Calculated properties

Calculations on HfZrN2 (space group P4/mmm) with LDA yield a volume of 11.4 Å³/atom.

With PBEsol, we obtain for CrNi (space group P4/mmm) a volume of 10.6 Å³/atom.

Calculations on Ba2As (space group Fm-3m) with r2SCAN yield a volume of 40.3 Å³/atom. In the lab, Ba2As (I4/mmm) shows a volume of 38.07 Å³/atom (diffraction).

With PBEsol, we obtain for TaRuRhNi (space group Pmmm) a volume of 13.5 Å³/atom.

With PBEsol, we obtain for LiPtIn2 (space group Fm-3m) a volume of 17.3 Å³/atom.

Calculations on Ca4Pd4ZnAg (space group C2/m) with PBEsol yield a volume of 20.9 Å³/atom.

With HSEsol, we obtain for ReVB2 (space group Amm2) a volume of 9.1 Å³/atom.

Calculations on TiIrZn2 (space group F-43m) with SCAN+rVV10 yield a volume of 13.8 Å³/atom.

With r2SCAN, we obtain for MgMoN2 (space group P63/mmc) (under biaxial strain of -4.5% in the (10-10) plane) a volume of 9.0 Å³/atom. As measured, unstrained MgMoN2 (P63/mmc) has a volume of 9.68 Å³/atom (298 K, diffraction).

Calculations on GeSi2 (space group P-3m1) (at 0.5 GPa) with optB88-vdW yield a volume of 21.4 Å³/atom.

With r2SCAN, we obtain for ZrPdGa (space group P-6m2) a volume of 17.2 Å³/atom.

Calculations on NaAlSTe (space group I212121) with r2SCAN yield a volume of 27.3 Å³/atom.

Calculations on CdZn2Se3 (space group P3m1) (at 4.5 gigapascals) with PET-OMAD-S (machine-learned potential) yield a volume of 22.6 Å³/atom.

With PET-OMat-S (machine-learned potential), we obtain for Mg3CdTeS3 (space group R3m) ([11-20] axis strained uniaxially by -0.5%) a volume of 26.3 Å³/atom.

Calculations on gray tin (tin) (at 2 gigapascals) with r2SCAN yield a volume of 34.0 Å³/atom. Experimentally, Sn (Fd-3m) at ambient pressure has a volume of 34.19 Å³/atom (diffraction).

Calculations on Ta2ZrC3 (space group P4/nmm) with PBEsol yield a volume of 11.5 Å³/atom.